DFT results

We ran PBE on InGa5P5As (space group P3m1) (remark: without LO-TO splitting) and found that its maximum zone-center phonon frequency (no LO-TO splitting) is 368 1/cm.

When MgO (space group Fm-3m) (+1% biaxial strain in the (001) plane) is calculated with CHGNet 0.3.0 (machine-learned potential), the strain energy is 1.435 meV atom⁻¹ and the avg. in-plane stress (+ = tension) is 2.354 GPa.

When rock salt silver bromide (+1% biaxial strain in the (111) plane) is calculated with r2SCAN (remark: doubtful), the m_h* (harmonic average over directions) is 0.580 m0. As measured, unstrained AgBr (Fm-3m) has a hole mass of 0.79 m_e (single crystal, polaron mass; one of two values from band anisotropy, cyclotron resonance).

When MgReSbBi (space group I4/mmm) is calculated with r2SCAN (remark: doubtful), the DOS within ~0.2 eV of E_F is 0.707 states/eV per atom.

When ordered In0.25Ga0.75Sb (space group R3m) is calculated with MACE-MPA-0 (machine-learned potential), the ΔE_f is -0.14 eV atom⁻¹.

When wurtzite InP (space group P63mc) is calculated with HSE06@PBE, the calculated E_gap is 1.42 eV. In experiments on InP (P63mc), the band gap is 1.42 eV (nanostructure, 300 K, photoluminescence).

When SrPbTi2O6 (space group P4/mmm) (+1% biaxial strain in the (001) plane) is calculated with PBE, the strain energy is 2.230 meV atom⁻¹ and the avg. in-plane stress (+ = tension) is 3.123 GPa.

When ordered Mg0.75Zn0.25O (space group Pm-3m) (+0.8% biaxial strain in the (001) plane) is calculated with PBE, the lowest zone-centre optic mode frequency (negative when imaginary) is 172.2 1/cm and the mean high-frequency relative permittivity is 3.746.

When SiGeO4 (space group P21/c) (+1.5% biaxial strain in the (001) plane) is calculated with PBE, the atomic volume is 9.1 Å³/atom.

When ordered PbTi0.5Zr0.5O3 (space group P4/mmm) (at 4.5 GPa) is calculated with PET-OMAD-S (machine-learned potential), the atomic volume is 12.8 Å³/atom.

When NaSbS2 (space group R-3m) is calculated with PBE, the electron effective mass m* is 0.23 m0.

We ran PBE+D3(BJ) on ordered AlSe0.5S0.5 (space group R3m) (-1.2% biaxial strain in the (0001) plane) and found that its m_h* (harmonic average over directions) is 0.521 m0, its strain energy is 2.756 meV atom⁻¹ and its avg. in-plane stress (+ = tension) is -1.579 GPa.

We ran r2SCAN+D3(BJ) on ScB6N7 (space group Fmm2) (on the lattice of AlB6N7) and found that its electron effective mass m* is 0.70 m0.

When Ni6BSi2 (space group P-62m) is calculated with PBEsol, the atomic volume is 10.0 Å³/atom. Experiment gives it a volume of 10.38 Å³/atom (diffraction).

When VN (space group I4/mmm) (on the lattice of CrN) is calculated with HSEsol, the largest local spin magnetic moment μ_spin is 1.252 Bohr magnetons.

We ran GFN1-xTB (tight binding) on ordered WNbS1.5Se2.5 (space group Pm) and found that its calculated E_gap is 0.00 eV.

When wurtzite MgSe (space group P63mc) is calculated with PBEsol, the calculated E_gap is 2.52 eV. In experiments on MgSe (zincblende, F-43m), the band gap is 4.0 eV.

When ordered Cd0.5Zn0.5S0.5Se0.5 (space group P3m1) is calculated with WC, the calculated E_g^dir is 1.035 eV. Experimentally, Cd0.5Zn0.5S0.5Se0.5 (wurtzite, P63mc) has a band gap of 2.45 eV (film, 300 K, optical transmission).

When GaB3Sb4 (space group Amm2) is calculated with r2SCAN, the Voigt–Reuss–Hill shear modulus is 63.50 GPa, the E_Hill is 152.3 GPa, the polycrystalline Poisson's ratio ν (Hill average) is 0.199, the estimated Vickers hardness (empirical correlation) is 9.588 GPa, the polycrystalline longitudinal sound velocity is 5.352 km/s and the transverse wave speed c_T in a polycrystalline solid is 3.280 km/s.

We ran GLLB-SC on Cd4Te3Se (space group P-43m) (+1% biaxial strain in the (111) plane) and found that its calculated E_gap is 1.02 eV.

When AuCuSn8 (space group C222) (-1% uniaxial strain along [100]) is calculated with PBEsol, the longest Au–neighbour distance in the first coordination sphere is 2.883 Å and the mean lateral strain ε_lat is 0.404 %.

When LaGdB8C4 (space group I4/mmm) is calculated with PET-OMat-S (machine-learned potential), the Voigt–Reuss–Hill shear modulus is 81.12 GPa, the E_Hill is 215.7 GPa, the single-crystal elastic constant C11 is 278.6 GPa, the single-crystal elastic constant C12 is 227.9 GPa, the single-crystal elastic constant C13 is 79.86 GPa and the single-crystal elastic constant C33 is 578.6 GPa.

When Ca2InTaO6 (space group P4/mmm) is calculated with vdW-DF-cx, the atomic volume is 13.4 Å³/atom.

We ran LDA on PdTl2Si2 (space group P-3m1) and found that its crystallographic density D_x is 9.040 g cm⁻³, its nearest-neighbor distance averaged over all atoms is 2.577 Å, its unit-cell edge length a is 3.727 Å, its unit-cell parameter c is 8.726 Å and its mean Tl-site bond distance (CN = 7) is 2.943 Å.

When TeSe3 (space group P4/mmm) (+1.6% uniaxial strain along [001]) is calculated with PET-OMAD-S (machine-learned potential), the atomic volume is 24.2 Å³/atom.

When NiZnGeO4 (space group Pnma) is calculated with r2SCAN, the largest local spin magnetic moment μ_spin is 1.690 Bohr magnetons.

When AuAgSn (space group R3m) is calculated with PET-OMAD-S (machine-learned potential) (remark: without LO-TO splitting), the maximum zone-center phonon frequency (no LO-TO splitting) is 163 1/cm.

When NbTaC (space group P3m1) is calculated with PBE, the crystallographic density D_x is 11.25 g cm⁻³, the nearest-neighbor distance averaged over all atoms is 2.196 Å, the unit-cell edge length a is 3.129 Å, the unit-cell parameter c is 4.975 Å and the mean Nb-site bond distance (CN = 3) is 2.202 Å.

When wurtzite gallium nitride (+1% biaxial strain in the (0001) plane, other dimensions held) is calculated with PBEsol, the static dielectric constant ε_0 is 10.8. When unstrained GaN (wurtzite, P63mc) is measured, the static permittivity is 9.

We ran PBE on Ti3Hf3N8 (space group Imm2) and found that its lowest zone-centre optic mode frequency (negative when imaginary) is -178.5 1/cm.

When ordered TlZn0.5Hg0.5Br3 (space group P4/mmm) (at 4.5 GPa) is calculated with PET-OMAD-S (machine-learned potential), the atomic volume is 27.0 Å³/atom.

We ran CHGNet 0.3.0 (machine-learned potential) on a freestanding sheet of GeSe (germanium selenide) (remark: without LO-TO splitting) and found that its maximum zone-center phonon frequency (no LO-TO splitting) is 188 1/cm.